Calculated properties

Formula & Symmetry & Case & Method & Remark & Result & experiment \\
\hline
AlTaO4 & C2/m & +4.5% uniaxial strain along [010] & HSE06@PBE & - & calculated bandgap 5.8 eV & - \\
CaIn2 & Fd-3m, No. 227 & - & GGA-PBEsol & without LO-TO splitting & highest optical phonon frequency at Γ 195 cm-1 & - \\
ordered In0.5Al1.5O3 & R-3, No. 148 & - & HSE06@PBE & - & calculated lowest direct bandgap 5.321 eV & - \\
TaMoS4 & R3m, No. 160 & - & PBE+D3(BJ) & - & crystallographic density D_x 6.299 g/cm3; mean nearest-neighbour distance 2.432 angstrom; a-axis length 3.230 angstrom; unit cell dimension c 35.47 angstrom; mean distance d_avg of the 6 nearest atoms from the Ta site 2.450 angstrom & - \\
InGaAlN3 & Imm2 & - & MACE-MPA-0 (machine-learned potential) & without LO-TO splitting & highest optical phonon frequency at Γ 697 cm-1 & - \\
TaNbO5 & P1, No. 1 & P1 ordering, 67% unlike pairs & optB88-vdW & doubtful: the cells may differ in a second way, such as a distortion that only some of them made, so their differences needn't come from the stated change & average volume per atom 14 A^3/atom & - \\
ζ-Fe2N-type W2C & - & uniaxially strained by -0.8% along [001] & GGA-PBEsol & - & longest center-to-vertex distance in the C coordination polyhedron 2.112 angstrom; strain averaged over the two transverse directions 0.245 % & - \\
Ba2TiSnO6 & Fm-3m, No. 225 & (001)-plane biaxial strain: +1.6% & GGA-PBEsol & - & average volume per atom 14 A^3/atom & - \\
Zr3Te2S & R32 & -0.8% biaxial strain in the (0001) plane & PET-OMat-S (machine-learned potential) & - & lowest zone-center optical phonon frequency (negative if imaginary) 110.2 cm-1 & - \\
ordered In0.4Ga0.6N & C2, No. 5 & - & PET-MAD-S 1.6+D3(BJ) (machine-learned potential) & - & G_VRH 83.05 GPa; VRH Young's modulus 214.3 GPa; ν_VRH 0.290; empirical Vickers hardness estimate 12.54 GPa; speed of sound (longitudinal, polycrystalline) 6.524 km/s; aggregate shear-wave velocity V_S 3.546 km/s & - \\
MgScTe2I & I-4m2, No. 119 & - & PET-MAD-S 1.6+D3(BJ) (machine-learned potential) & - & average volume per atom 34 A^3/atom & - \\
SiSn & C2/c & +0.5% biaxial strain in the (001) plane & GGA-PBE & - & longest center-to-vertex distance in the Si coordination polyhedron 2.636 angstrom; perpendicular strain ε_⊥ along the (001) normal -0.432 % & - \\
Ti2N2O & Cc & - & r²SCAN & - & average volume per atom 10 A^3/atom & - \\
CoSi & P63/mmc, No. 194 & - & GGA-PBEsol & - & total DOS at the Fermi energy 0.841 states/eV per atom; mean Fermi velocity ⟨v_F⟩ 3.497 10⁵ m/s; energy difference ΔE with respect to the Pmmn phase 574.1 meV/atom & - \\
WTi3Se5Te3 & P3m1, No. 156 & - & r²SCAN & doubtful: it includes the strain energy of another functional's geometry & E_form -0.8 eV atom⁻¹ & - \\
Hf3GeO8 & P-43m, No. 215 & - & vdW-DF & doubtful & directionally averaged hole effective mass (harmonic mean) 3.089 m_e & - \\
Cu2PBr & P-6m2 & - & rev-vdW-DF2 & - & E_form 0.1 eV atom⁻¹ & - \\
ordered MoS1.75Se0.25 & P3m1, No. 156 & (0001)-plane biaxial strain: -1% & GFN1-xTB (tight binding) & doubtful: it relaxed to a cell whose proportions differ from the given one's by over 8% & average volume per atom 18 A^3/atom & - \\
ordered W0.5Mo0.5S2 & Pmma, No. 51 & under 1 GPa & PBE+D3(BJ) & - & directionally averaged hole effective mass (harmonic mean) 0.651 m_e & - \\
PtGeSb2Te5 & P3m1, No. 156 & (0001)-plane biaxial strain: +1.5% & rev-vdW-DF2 & - & perpendicular strain ε_⊥ along the (0001) normal -2.220 % & - \\
zinc-blende BAs & - & under 4 GPa & PBEsol0 & - & calculated bandgap 2.5 eV & BAs (zincblende, F-43m) at ambient pressure: band gap 1.83 eV (single crystal, UV-Vis transmission) \\
Nb2Mo2Se5S & Pm, No. 6 & under biaxial strain of +2.4% in the (001) plane, other dimensions fixed & GGA-PBE & - & average DOS within approximately ±0.2 eV of the Fermi level 0.459 states/eV per atom; total energy per atom referenced to zero strain 9.466 meV/atom; ⟨σ_∥⟩ (tension positive) 3.147 GPa & - \\
BaAl4Si3 & P4/mmm & - & GGA-PBEsol & doubtful: it includes the strain energy of another functional's geometry & E_form -0.1 eV atom⁻¹ & - \\
MnS & I-4m2, No. 119 & (001)-plane biaxial strain: +2% & HSE06 & - & total magnetic moment per atom 0.0 Bohr magnetons per atom & - \\
Al3PAsSb & P3m1, No. 156 & under 6 GPa & GGA-PBE & - & ΔV/V -7.690 % & - \\
MnFe2Pd9 & P4/mmm, No. 123 & - & LDA (VWN) & - & average DOS within approximately ±0.4 eV of the Fermi level 0.947 states/eV per atom; spin polarization near the Fermi level -29.32 %; largest on-site spin moment 3.797 μB & - \\
Co6Al2C & P4/mmm, No. 123 & - & r²SCAN & - & total magnetic moment per atom 0.6 Bohr magnetons per atom & - \\
Ni3Ag3Sn2 & Pm, No. 6 & - & r²SCAN & - & average DOS within approximately ±0.2 eV of the Fermi level 0.450 states/eV per atom & - \\
dyscrasite (Ag3Sb) & Pmm2, No. 25 & uniaxially strained by +2% along [001] & r²SCAN & doubtful & total energy per atom referenced to zero strain 0.978 meV/atom & - \\
2H-SiC & P63mc & +2.25% shear strain between [1-100] and [0001] & GGA-PBEsol & without LO-TO splitting & highest optical phonon frequency at Γ 826 cm-1 & unstrained SiC (3-layer polytype, F-43m): highest zone-centre phonon 795 cm⁻¹ (Raman) \\
Sr2Tl2NP & Pmmm, No. 47 & - & GGA-PBE & - & average volume per atom 29 A^3/atom & - \\
minrecordite (CaZnC2O6) & - & - & GGA-PBEsol & - & low-frequency dielectric constant 10 & - \\